First-principles data

Crystal  Space group  Method  Formation energy per atom [eV atom⁻¹]  lab value
palladium arsenide PdAs3  Im-3, cubic  PBEsol  -0.2  -
Mg3AsN  Imma, orthorhombic  r2SCANh  -0.9  -
SiSe  Cmc2_1, orthorhombic  vdW-DF-cx  -0.3  -
AsS3  R-3c  r2SCAN+rVV10  0.0  -
CsLiB2C14  Pmma, orthorhombic  r²SCAN  -0.1  -
copper scandium oxide Cu2Sc2O5  Pna2_1, orthorhombic  PBEsol  -2.2  -
magnesium cadmium gallium selenide Mg5Cd3GaSe9  P1, triclinic  HSEsol  -1.0  -
SrZnOS  P6_3mc, hexagonal  r2SCAN+rVV10  -2.1  -
strontium iron oxide SrFeO4  I4_1/a, tetragonal  r²SCAN  -1.8  -
Cu2AlBTe4  I-4  r²SCAN  -0.1  -
intermetallic MnIr2Al4  R-3m, rhombohedral  r²SCAN  -0.8  -
W3O7(PO4)F  P1, triclinic  HSE06+D3  -2.1  -
platinum telluride PtTe2  P2_1/c, monoclinic  r²SCAN  -0.3  PtTe2 (P-3m1): formation enthalpy -81 kJ/mol, or -0.28 eV/atom (powder, 298.15 K, calorimetry)
Cu2ZnSnTeSe3  Cm, monoclinic  HSEsol  -0.5  -
cobalt silicide Co5Si  Pmmn, orthorhombic  r²SCAN  -0.1  -
Ga3Zr8Si5Te8  P-4m2, tetragonal  PBEsol  -0.8  -
zinc palladium oxide Zn2PdO4  P4_122, tetragonal  r²SCAN  -1.2  -
copper vanadium oxide CuVO4  C2/c, monoclinic  r2SCANh  -1.6  -
BaLa3SbTe3  P4/mmm  r²SCAN  -1.8  -
intermetallic Pd2AgHg  Amm2, orthorhombic  r²SCAN  -0.2  -
copper nickel vanadium oxide CuNiVO4  Imma, orthorhombic  r2SCAN+U  -1.6  -
Ni4MnRe4As2TeO28  P312  r2SCAN+U+rVV10  -1.6  -
GeSi7C8  P3m1, trigonal  r2SCAN+rVV10  -0.2  -
intermetallic Ni8GaAl  P6_3/mmc, hexagonal  r²SCAN  -0.2  -